Simulation summary

| Compound | Space group | Case | Theory | Remark | Volume [Å^3/atom] | experiment |
|---|---|---|---|---|---|---|
| sphalerite-type cadmium telluride | - | under biaxial strain of +1% in the (111) plane | CHGNet 0.3.0+D3(BJ) (machine-learned potential) | - | 34.6 | unstrained CdTe (F-43m): volume = 34.01 Å³/atom (diffraction) |
| ZrVTa₂Ti₂C₆ | P3m1, trigonal | - | GGA-PBEsol | - | 10.5 | - |
| ZrTiN₂ | P6̄m2, hexagonal | - | PET-MAD-S 1.6 (machine-learned potential) | - | 10.8 | - |
| Co₂ZnSn | P4/mmm, tetragonal | nonmagnetic calculation | GGA-PBEsol | - | 13.0 | - |
| Hg4ZnSe5 | R3m | -2% uniaxial strain along [0001] | GGA-PBE | - | 29.3 | - |
| zinc-blende InSb | F-43m | - | DFT-LDA | - | 34.0 | volume = 34.12 Å³/atom (diffraction) |
| Sr₂TiSnO₆ | P4/mmm, tetragonal | - | rigid-ion Morse (force field) | - | 12.8 | - |
| NbTaGe₂ | Pmm2, orthorhombic | - | PW91 | - | 17.2 | - |
| Mg₂Zn₃O₅ | R3m, rhombohedral | under biaxial strain of -1.6% in the (0001) plane | PET-OMat-S (machine-learned potential) | - | 12.1 | - |
| Bi2RuTiO6 | P4/mmm | - | SevenNet-l3i5 (machine-learned potential) | - | 12.5 | - |
| CdZn₄Te₅ | I4̄m2, tetragonal | +0.5% uniaxial deformation along [001] | DFT-LDA | - | 28.3 | - |
| Sn5SSe2Te2 | Imm2 | - | PET-MAD-S 1.6 (machine-learned potential) | - | 29.5 | - |
| Eu₄OCl₆ | P6₃mc, hexagonal | - | PBE+U | - | 26.1 | volume = 25.15 Å³/atom (diffraction) |
| theta-Ni2Si | P63/mmc | - | MACE-MPA-0 (machine-learned potential) | - | 11.0 | volume = 10.22 Å³/atom (diffraction) |
| PtCu₂Al₂ | R3m, rhombohedral | - | EAM (force field) | doubtful: it relaxed to a cell whose proportions differ from the given one's by over 8% | 14.1 | - |
| Nb (niobium) | Fm3̄m, cubic | - | GGA-PBEsol | - | 18.1 | Nb (Im-3m): volume = 17.98 Å³/atom (diffraction) |
| PtV₂P₂Br₂ | C2/m, monoclinic | +2% uniaxial deformation along [100] | GGA-PBE | - | 19.1 | - |
| graphite (carbon) | P6₃/mmc, hexagonal | - | rev-vdW-DF2 | - | 8.7 | volume = 8.82 Å³/atom (diffraction) |
| YGaAl₂N₄ | P4̄2m, tetragonal | - | GGA-PBEsol | - | 12.4 | - |
| TiPdSi₂ | Pmn2₁, orthorhombic | +2% uniaxial deformation along [100] | GGA-PBE | - | 14.6 | - |
| bulk Janus 3R-MoSSe | - | - | GFN1-xTB (tight binding) | doubtful: it relaxed to a cell whose proportions differ from the given one's by over 8% | 18.6 | - |
| Ba₂PbSn₃O₉ | P4/mmm, tetragonal | external pressure of 2.5 GPa | r2SCAN meta-GGA | - | 13.8 | - |
| ScAuSi | P6̄m2, hexagonal | - | GGA-PBEsol | - | 17.3 | volume = 17.42 Å³/atom (diffraction) |
| NbW₃S₇Se | Cm, monoclinic | -2% uniaxial deformation along [100] | GFN1-xTB (tight binding) | - | 16.8 | - |
| MgCr₄O₈ | F4̄3m, cubic | alternating spin-up and spin-down (001) planes | GGA-PBE | - | 10.9 | - |
| Ta | Im-3m | - | revPBE | - | 18.5 | volume = 18.06 Å³/atom (diffraction) |
| TaNbP2 | Pmm2 | Pmm2 order with 25% unlike pairs | PET-OMAD-S (machine-learned potential) | - | 15.5 | - |
| Pt₂Ni₂GeSi₃ | Pm, monoclinic | +1% uniaxial deformation along [010] | GGA-PBEsol | - | 13.7 | - |
| ScNbVMo | Pm | +2.25% uniaxial strain along [100] | GGA-PBE | - | 17.2 | - |
| PbSnNb₂O₆ | P4/mmm, tetragonal | under biaxial strain of +2.4% in the (100) plane | GGA-PBEsol | - | 13.5 | - |
| NbTaSi₄ | Amm2, orthorhombic | - | GGA-PBEsol | - | 14.7 | - |
| InBNAs | R3m | - | PET-MAD-S 1.6 (machine-learned potential) | - | 14.8 | - |